First-principles data

formula, symmetry, functional, result, measured
MgP2S6Zn, No. 163, "MPB, on r2SCAN with the gap of HSE06", shortest wavelength at which a waveguide's dispersion is anomalous 607 nm, -
delafossite CuFeO2, -, r2SCAN+rVV10, net magnetic moment 0.0 μB per atom, "saturation moment per atom = 1.25 μB (delafossite, rhombohedral, powder, in a saturating field, 8 K, pulsed-field magnetization)"